Crystal  Symmetry  Case  Functional  Remark  Result  expt.
orthorhombic ZrS3  Cmcm  uniaxial [001] strain of +1.5%, laterally clamped  r2SCAN+D3(BJ)  -  hole mass (harmonic mean over directions) 2.018 m_e; energy relative to the unstrained cell 2.132 meV/atom; uniaxial stress, positive in tension 2.234 GPa  unstrained ZrS3 (P21/m): hole mass 0.49 m_e (along a, nano-ARPES)
trigonal TaZrI6  P-31m  -  mTASK  doubtful: a missing or small moment may come from starting with too little spin, or none  theoretical band gap 0.00 eV  -
Tl2MnSnTe4  I-42m  +1% biaxial strain in the (001) plane  evGW0@r2SCAN  -  theoretical band gap 1.20 eV  -
rhombohedral FeKF6  R-3  fixed KOsF6 cell  DFT-HSE06  doubtful: the result may have an error that comes from the set-up or the analysis  median energy of the optical transitions 7.168 eV  -
MoAu3Te4  P-43m  -  MACE-MPA-0 (machine-learned potential)  -  volume 30.9 Å³ per atom  -
cubic CoMn2Ge  F-43m  -  DFT (LDA)  -  volume 10.9 Å³ per atom  -
tetragonal PbCo7  I4/mmm  -  DFT-PBEsol  -  density 10.93 g/cm³; mean distance to the nearest neighbour 2.444 Å; lattice constant a 3.622 Å; lattice constant c 14.35 Å; mean distance from the Co site to its first shell of neighbours 2.598 Å  -
hexagonal Pd7Mo  P-6m2  -  SevenNet-l3i5 (machine-learned potential)  -  shear modulus (Hill average) 46.70 GPa; Young's modulus (Hill average) 128.6 GPa; elastic constant C11 240.1 GPa; elastic constant C12 153.6 GPa; elastic constant C13 126.9 GPa; elastic constant C33 279.7 GPa  -